DFT results

1. YLu3O6 (Cm, #8): r²SCAN volume 12.9 Å³ per atom
2. ordered ZnSn0.5Ge0.5O3 (Ima2, #46): MACE-MPA-0 (machine-learned potential) (remark: doubtful: the cell and its end members may not have kept one structure) energy of mixing from ZnGeO3 and ZnSnO3 in the Ibam structure -3.403 meV/atom
3. cubic SrF2 (Fm-3m), (111) surface, 16.6 Å film: GGA-PBE ionization potential 7.73 eV [observed: SrF2 (Fm-3m): ionisation energy = 10.96 eV (printed as work function, counted from valence band top)]
4. Sb2Te3 (R-3m, #166), two-dimensional (2D) nanosheet, 1-layer slab: RPBE+D3 electron affinity 4.01 eV
5. MgZn2O3 (P3m1), (11-20) surface, 9.6 Å film: LDA ionization potential 5.90 eV
6. zinc blende CdTe (F-43m, #216), (110) facet, t_film = 9.4 Å: HSE06 calculated smallest direct gap 2.148 eV [observed: bulk CdTe (F-43m): band gap = 1.44 eV]
7. ordered Sn0.125Si0.875 (P-43m, #215), neutral Si_{Sn}, 64-atom supercell, Sn-rich conditions: r²SCAN formation energy -0.72 eV
8. Cd2SiO4 (Pbam, #55): r²SCAN volume 10.8 Å³ per atom
9. NiAs, (10-10) film, about 9 Å thick, with Bi for the outermost As: GGA-PBEsol work function 4.13 eV
10. ordered BaZr0.5Ti0.5O3 (P4mm, #99), neutral V_{O} (next to 2 Zr), supercell size: 30 atoms: HSE06 calculated widest gap near the Fermi level 3.353 eV, calculated gap between filled and empty levels 0.295 eV, net spin moment of the cell 0.001 μB, largest spin moment on one atom 0.002 μB [observed: undoped BaZr0.5Ti0.5O3 (alloy, Pm-3m): band gap = 3.3 eV (diffuse reflectance)]
11. NaCd2Ga (F-43m, #216): MACE-MPA-0 (machine-learned potential) shear modulus (Hill average) 7.62 GPa, Young's modulus (Hill average) 21.05 GPa, highest zone-centre vibration of the computed cell 164.6 cm⁻¹, Poisson's ratio (Hill average) 0.381
12. anti-CdI2-type Ag2O, Pb_{Ag}, on 1 of 18 sublattice sites: r²SCAN density of states within about 0.4 eV of the Fermi level 0.442 states/eV per atom
13. TaWMoN3 (R3), neutral C interstitial, 24-atom cell: r²SCAN largest shift of a host atom 0.665 Å
14. CsBe2BO3F2 (R32), N substituting for O, 1 in 12: GGA-PBEsol calculated widest gap near the Fermi level 4.146 eV, calculated gap between filled and empty levels 1.342 eV [observed: undoped CsBe2BO3F2 (R32): optical gap = 8.23 eV (UV absorption edge)]
15. SiGe2N4 (P21/m), (010) surface, 7.6 Å film: PBE0@PBE electron affinity 4.09 eV
16. NbMoS4 (P-3m1, #164), neutral S_{Mo}, 36-atom supercell, elemental reference states: r²SCAN (remark: doubtful: it includes the strain energy of another functional's geometry) formation energy 6.67 eV
17. Sb2S3 (C2/m, #12), Pb_{Sb} (3-fold site), on 1 of 12 sublattice sites: rev-vdW-DF2 (remark: doubtful) net spin moment of the cell 0.188 μB, largest spin moment on one atom 0.015 μB
18. ordered Mg0.25Zn0.75O (Pm-3m, #221), neutral V_{O} (next to 2 Mg and 4 Zn), 32-atom supercell, elemental reference states: GGA-PBEsol formation energy 4.79 eV
19. Fe2Ni (I4/mmm), Mo substituting for Fe, under -2% of biaxial strain in the (001) plane, 1 in 18: PET-OMat-S (machine-learned potential) substitution energy 0.41 eV
20. CdZn4S5 (R3m): GGA-PBEsol elastic constant C13 46.78 GPa, elastic constant C33 139.7 GPa, elastic constant C44 24.30 GPa
21. ordered Ge0.2Si0.8 (C2/m, #12), (100) facet, slab thickness 16.9 Å, H-passivated: HSE06@PBE ionization potential 5.00 eV
22. SnHfO4 (Cmmm, #65), neutral Hf_{Sn}, supercell size: 24 atoms: HSE06@PBE calculated widest gap near the Fermi level 4.387 eV, calculated gap between filled and empty levels 4.387 eV
23. BaAg2HfO4 (C2/m, #12), (010) facet, t_film = 8.5 Å: GGA-PBEsol surface energy 0.51 J/m²
24. ordered In0.5Ga0.5S0.75Se0.25 (P3m1, #156), Zn_{In} (next to 1 In and 3 Se), +1.5% (0001) epitaxial strain, dopant fraction 1/8: PBE+D3(BJ) (remark: doubtful: the moment doesn't fit the electron count, so bands are partly filled on this k-mesh) net spin moment of the cell 0.555 μB, largest spin moment on one atom 0.028 μB